Calculated properties

the monoclinic Cr3Te4 (100) surface was studied in r²SCAN, where its E_surf equals 0.25 J m-2. Within HSE, Ga2Si2O7 (P21/c) is found to have a lattice thermal conductivity along the a axis at 300 K from the Boltzmann transport equation with HSE06 of 10.33 W/m·K, a BTE-calculated LTC along the b axis at 300 K using HSE06 of 10.67 W/m·K, a BTE-predicted c-direction phonon thermal conductivity κ_ph at 300 K in HSE06 of 8.88 W/m·K, a Λ at κ_cum/κ_L = 0.5 (HSE06 phonon BTE, 300 K) of 80.4 nm, a HSE06-BTE average κ_lat at 300 K with no isotope scattering of 10.15 W/m·K and a fraction of the scattering of heat-carrying phonons arising from four-phonon (4ph) processes in an HSE06 Boltzmann transport calculation at 300 K of 5.8 %. Within r²SCAN, Mn2VO5 (Pnma) is found to have a heat of formation of -2.29 eV per atom. BiInTeO6 (P-31c) was studied in r²SCAN, where its V/N equals 13.8 Å³/atom. Within Meep, on r2SCAN, Sr7In3N2 (Cmmm) is found to have an extinction ratio of the wire-grid polariser at a wavelength of 193 nm of 1.5 dB and a pass-axis transmittance of the wire grid at 193 nm of 14 %. Zr3InC (Pm-3m) was studied in r²SCAN, where its heat of formation equals -0.65 eV per atom. thulium orthochromite (Pnma) was studied in Boltzmann equation in r2SCAN+U, where its wave-like tunneling fraction of the lattice thermal conductivity at 300 K from the Boltzmann transport equation with r2SCAN+U equals 3.94 % and its mean phonon Γ/ω at 300 K (r2SCAN+U BTE) equals 1.49 %. niobium iron antimonide (F-43m) was studied in Boltzmann equation in r2SCAN, where its fraction of the phonon thermal conductivity carried by interband tunneling at 300 K (r2SCAN BTE) equals 0.00 %, its κ_L,max/κ_L,min at 300 K (r2SCAN, BTE) equals 1.00, its 300 K lattice thermal conductivity (LTC) in the lowest-κ direction from r2SCAN Boltzmann transport calculations equals 30.56 W/m·K, its mean fractional phonon linewidth at T = 300 K from r²SCAN Boltzmann transport calculations equals 0.50 % and its isotropic average of the lattice thermal conductivity at 300 K at the r2SCAN level equals 30.56 W/m·K. In experiments on it, the thermal conductivity is 17 W/(m K) (polycrystal, 295 K).